Calculated properties

Calculations on In4GaAs2Bi3 (space group I-4m2) with SevenNet-0 (machine-learned potential) yield a heat of formation of -0.06 eV per atom.
With DFT (LDA), we obtain for ordered Ga0.5Al0.5N (space group P3m1) (remark: doubtful: it includes the strain energy of another functional's geometry) a heat of formation of -1.46 eV per atom.
Calculations on HfSnSe4 (space group Cmmm) with DFT-PBEsol (remark: doubtful: it includes the strain energy of another functional's geometry) yield a heat of formation of -0.65 eV per atom.
With DFT-PBEsol, we obtain for Cd4Mg4S5Se3 (space group R3m) a heat of formation of -0.95 eV per atom.
Calculations on Sr2TiZrO6 (space group I4/m) with DFT-PBEsol yield a heat of formation of -3.31 eV per atom.
With DFT-PBEsol, we obtain for VTaSe5 (space group I4mm) a heat of formation of -0.17 eV per atom.
Calculations on TiNi3Si3Ge (space group Pm) with DFT-PBEsol (remark: doubtful: it includes the strain energy of another functional's geometry) yield a heat of formation of -0.41 eV per atom.
Calculations on a sheet of SnHfS2Se2 with DFT-r2SCAN yield a heat of formation of -1.01 eV per atom.
In the lab, AgMg (Pm-3m) shows a formation enthalpy of -37.6 kJ/mol, or -0.195 eV/atom (B2). Calculations on CsCl-type AgMg with DFT-PBEsol yield a heat of formation of -0.25 eV per atom.
With rVV10, we obtain for PbBi2S2Te2 (space group R-3m) a heat of formation of -0.44 eV per atom.
Calculations on Cd3Pb3S2Se4 (space group P4mm) with DFT-PBE yield a heat of formation of -0.48 eV per atom.
Calculations on La2Ru3Fe3Si4 (space group P2/m) with PET-OMat-S (machine-learned potential) yield a heat of formation of -0.54 eV per atom.
Calculations on BeCdSSe (space group P3m1) with PBE+D3(BJ) yield a heat of formation of -0.58 eV per atom.
In experiments on CuAl (C2/m), the formation enthalpy is -9.8 kcal/mol (298 K). With PET-MAD-S 1.6 (machine-learned potential), we obtain for CuAl (space group Fd-3m) a heat of formation of -0.07 eV per atom.
Experiment gives MnS2 (Pa-3) a formation enthalpy of -225.71 kJ/mol (298 K). With PET-OMat-S (machine-learned potential), we obtain for MnS2 (space group R-3m) (remark: doubtful: it includes the strain energy of another functional's geometry) a heat of formation of -0.58 eV per atom.
With MACE-MPA-0 (machine-learned potential), we obtain for CuPbOS (space group Pmmm) a heat of formation of -0.38 eV per atom.
Calculations on MnTmB2 (space group Pnma) with DFT-PBE yield a heat of formation of -0.27 eV per atom.
In experiments on Ag2Y (I4/mmm), the formation enthalpy is -79.8 kJ/mol, or -0.2757 eV/atom (high-temperature direct synthesis calorimetry). With DFT-PBE, we obtain for Ag2Y (space group I4/mmm) a heat of formation of -0.34 eV per atom.
Experimentally, InSb (F-43m) has a formation enthalpy of -30.5 kJ/mol (298.15 K). Calculations on wurtzite InSb (space group P63mc) with SCAN (remark: doubtful: it includes the strain energy of another functional's geometry) yield a heat of formation of -0.16 eV per atom.
Calculations on Al2Ga2Bi2Se9 (space group Pbam) with PBE+D3(BJ) (remark: doubtful: it includes the strain energy of another functional's geometry) yield a heat of formation of -0.43 eV per atom.
With AM05, we obtain for Al2BiLaO6 (space group Fm-3m) (remark: doubtful: it includes the strain energy of another functional's geometry) a heat of formation of -2.73 eV per atom.
With DFT-PBEsol, we obtain for a sheet of MoSe2 a heat of formation of -0.70 eV per atom.
In the lab, TaN (phase not stated) shows a formation enthalpy of -252 kJ/mol (298 K). With PW91, we obtain for delta-TaN a heat of formation of -0.90 eV per atom.
With r2SCAN+D3(BJ), we obtain for ordered In0.625Ga0.375Se (space group P3m1) a heat of formation of -0.64 eV per atom.
Calculations on In3Ag2Au (space group Fmm2) with LAK (remark: doubtful: it includes the strain energy of another functional's geometry) yield a heat of formation of 0.07 eV per atom.
Calculations on MgCaAsCl (space group Pmm2) with MS2 yield a heat of formation of -1.33 eV per atom.
With PET-OMat-S (machine-learned potential), we obtain for BeSiN2 (space group P3m1) a heat of formation of -1.12 eV per atom.
Calculations on ReMoSSe3 (space group P3m1) with DFT (LDA) (remark: doubtful: it includes the strain energy of another functional's geometry) yield a heat of formation of -0.50 eV per atom.
With PBE+D3, we obtain for a sheet of ordered Sn0.5Ge0.5Te2 (remark: doubtful: it includes the strain energy of another functional's geometry) a heat of formation of 0.11 eV per atom.
Calculations on TaScCl8 (space group P2) with LAK (remark: doubtful: it includes the strain energy of another functional's geometry) yield a heat of formation of -1.95 eV per atom.
With DFT (LDA), we obtain for Sb2IrCoO6 (space group P4mm) a heat of formation of -1.09 eV per atom.
Calculations on CoB (space group Pnma) with PET-OMat-S (machine-learned potential) yield a heat of formation of -0.38 eV per atom.